Computed values

Formula	Space group	System	Functional	Remark	Result	experimental value
AlCuI4	-	sheet	PBE+D3(BJ)	-	calculated Eg (direct) 0.690 eV	-
rhombohedral BiLiO2	R-3m, no. 166	-	GGA-PBE	-	ρ 7.438 g cm⁻³; nearest-neighbor distance averaged over all atoms 2.392 angstrom; unit-cell edge length a 3.472 angstrom; unit cell dimension c 15.91 angstrom; average nearest-neighbor distance at the 6-coordinate Bi site 2.427 angstrom	-
orthorhombic ordered PbS0.5Te0.5	Pmm2, no. 25	-3% (100) biaxial strain	r2SCAN meta-GGA	doubtful	hole effective mass (harmonic mean over directions) 0.206 mₑ	-
orthorhombic GaB3N2As2	Pmm2, no. 25	-	DFT-LDA	-	electron band mass 0.44 mₑ	-
monoclinic ordered Zn0.5Cd0.5In2Se4	C2, no. 5	-	PET-OMat-S+D3(BJ) (machine-learned potential)	-	B0 33 GPa	-
monoclinic ordered Ca0.5Ba0.5Hf0.5Zr0.5O3	Pm, no. 6	[100] axis strained uniaxially by +2%	SevenNet-0+D3(BJ) (machine-learned potential)	-	E(ε) − E(0) 2.805 meV atom⁻¹; σ (uniaxial, tension positive) 3.101 GPa	-
WCu	P4/mmm	-	r2SCAN meta-GGA	-	N(E) within ~0.2 eV of EF 0.791 states/eV per atom; avg. Fermi velocity vF 4.871 10⁵ m/s	-
ordered Zr0.5Ti0.5Te0.75Se1.25	-	sheet	PW91	doubtful: it includes the strain energy of another functional's geometry	formation energy from the elements -1.1 eV per atom	-
monoclinic ordered WS0.25Se1.75	Cm, no. 8	[100] axis strained uniaxially by -1.5%	GFN1-xTB (tight binding)	-	E(ε) − E(0) 1.012 meV atom⁻¹; σ (uniaxial, tension positive) -1.230 GPa	-
tetragonal ordered Ba0.5Sr0.5HfO3	P4/mmm, no. 123	+2% (001) biaxial strain	GGA-PBE	-	volume per atom 15 Å³/atom	-
tetragonal Au6PdPt	P4/mmm, no. 123	-	MACE-MPA-0 (machine-learned potential)	-	wavenumber of the lowest-lying optical phonon at the Brillouin zone centre (negative if imaginary) 58.33 cm-1	-
A15 PtMo3	-	[111] axis strained uniaxially by -0.8%	MACE-MPA-0 (machine-learned potential)	-	volume per atom 16 Å³/atom	unstrained PtMo3 (Pm-3n): volume = 15.50 Å³/atom (diffraction)